Calculated properties

Crystal, Symmetry, System, experimental value, Functional, Remark, Result
Nb5Mo, P4/mmm, -, -, GGA-PBEsol, -, density of electronic states g(E) within roughly 0.2 eV on either side of the Fermi level 1.153 states/eV per atom
Ag2CdSiS3Te, "Cm, monoclinic", -, -, r2SCAN0, -, calculated E_gap 2.49 eV
Zr3C2, "P4/mbm, tetragonal", -, -, LDA, doubtful: it includes the strain energy of another functional's geometry, formation enthalpy -0.33 eV per atom
Y3MnFeSb3O14, "R-3m, rhombohedral", -, -, PET-OMat-S (machine-learned potential), -, volume 12.7 A^3/atom
MoPtGa, Cmmm, -, -, r²SCAN, -, density of electronic states g(E) within roughly 0.2 eV on either side of the Fermi level 0.527 states/eV per atom
Co4Al3Ge, "Pmmm, orthorhombic", uniaxially strained by -2% along [001], -, GGA-PBEsol, -, lattice parameter a 2.951 Å; length of lattice vector b 3.924 Å; unit-cell edge length c 7.827 Å; density 7.133 g/cm³; average nearest-neighbor distance 2.427 Å; minimum first-shell coordination distance d_min of Al 2.426 Å
TaMnGa, I4mm, -, -, AM05+SOC, -, magnetization M 0.18 Bohr magnetons per atom
WMnFeGa, "F-43m, cubic", -, -, TPSS, -, density of electronic states g(E) within roughly 0.4 eV on either side of the Fermi level 0.302 states/eV per atom
BiSbTe3, C2/m, -, -, HSE06+D3, -, volume 33.7 A^3/atom
Ba4SbAsBr2, "I-4m2, tetragonal", -, -, r²SCAN, -, formation enthalpy -1.88 eV per atom
CoCu4In, "F-43m, cubic", -, -, LDA, -, magnetization M 0.15 Bohr magnetons per atom
C18H14O2Se2, P-1, on the lattice of C18H14O2S2, -, GW (G0W0 from r2SCAN), -, calculated E_gap 2.01 eV
UNI, P4/nmm, -, -, optB88-vdW+U, -, maximum local spin moment 2.001 μ_B
Li2AgF3, "P-3m1, trigonal", 6 GPa, -, LAK, -, absorption edge at α = 10 μm⁻¹ 4.511 eV; R(589 nm) 6.791 %; RI at 589 nm 1.705; k at 589 nm 0.000; RI at 193 nm 1.627; k at 193 nm 0.607
Fe2Pt3Pd7, C2/m, -, -, HSE12s, -, volume 14.7 A^3/atom
monoclinic ferrocene (C10H10Fe), -, 2 GPa, -, optB88-vdW, -, calculated smallest valence-to-conduction band gap at the same k-point 2.597 eV
copper aluminum disulfide (CuAlS2), "R-3m, rhombohedral", -, "CuAlS2 (I-42d): hole mass = 1.1 m_e (single crystal, heavy holes, topmost valence band V1, from exciton translation mass 1.0-1.3, exciton reflectivity analysis)", r²SCAN, -, direction-averaged hole mass mh (harmonic mean) 0.739 m_0
Co6PtNi, "Pmm2, orthorhombic", -, -, PBEsol+DMFT, -, calculated E_gap 0.00 eV
Zn2SeS, Pmc21, -, -, GW (G0W0 from PBEsol), -, calculated smallest valence-to-conduction band gap at the same k-point 2.663 eV; median optical excitation energy 6.836 eV
ZrTi2PdNi3P4, "Pm, monoclinic", "(001)-plane biaxial strain: +3%, cell clamped out of plane", -, r²SCAN, -, average nearest-neighbor distance 2.374 Å; minimum first-shell coordination distance d_min of Zr 2.658 Å; longest Zr–neighbour distance in the first coordination sphere 2.973 Å
Pd2GaS3, Cm, -, -, GGA-PBEsol, -, volume 18.7 A^3/atom
Ba6Zn2HgIn3, "Immm, orthorhombic", -, -, mBEEF, doubtful: it includes the strain energy of another functional's geometry, formation enthalpy -0.42 eV per atom
InBi2Te4, R3m, R3m order with 10% unlike pairs, -, r2SCAN+D3(BJ), -, energy measured from that of the R-3m ordering with an unlike-pair fraction of 40% 17.40 meV per atom
C4H6Cl10Si4, "P-1, triclinic", 2 GPa, "C4H6Cl10Si4 (P-1) at ambient pressure: volume = 18.94 Å³/atom (293 K, diffraction)", rVV10, -, volume 16.4 A^3/atom
Cs4Ge2Cl4IBr3, Amm2, -, -, rSCAN, -, RI at 193 nm 1.673
Ti6CO2, P-31m, -, -, r²SCAN, -, density of electronic states g(E) within roughly 0.2 eV on either side of the Fermi level 0.747 states/eV per atom; shear modulus (VRH average) 81.00 GPa; Young's modulus E in the Hill approximation 213.6 GPa; elastic stiffness c11 327.9 GPa; elastic stiffness c12 139.6 GPa; elastic stiffness c13 122.0 GPa
CsCl-type cobalt monosilicide, "Pm-3m, cubic", -, -, HSE12s, -, calculated E_gap 0.00 eV
Ti2W2Co2NiPt, Cmmm, +1% biaxial strain in the (001) plane, -, HSE, -, calculated E_gap 0.00 eV
NbNi, "Pmma, orthorhombic", uniaxially strained by -1.2% along [001], -, r²SCAN, -, density of electronic states g(E) within roughly 0.2 eV on either side of the Fermi level 1.091 states/eV per atom; average Fermi velocity 3.036 10⁵ m/s; energy difference ΔE with respect to the unstrained lattice 1.308 meV per atom; axial stress under uniaxial loading (tensile positive) -2.238 GPa
Ta2Pt9Ni, P4/mmm, -, -, HISS, doubtful, volume 15.0 A^3/atom
PdPtSn2S6, "Cm, monoclinic", -, -, rev-vdW-DF2, -, electron effective mass 0.42 m_0
SnGeS2, P4/mmm, -, -, LDA, -, elastic stiffness c44 22.35 GPa; Poisson's ratio (Voigt–Reuss–Hill average) 0.266; aggregate compressional wave velocity VP 4.877 km/s; S-wave velocity of the polycrystalline material 2.755 km/s; θD^el 331.1 K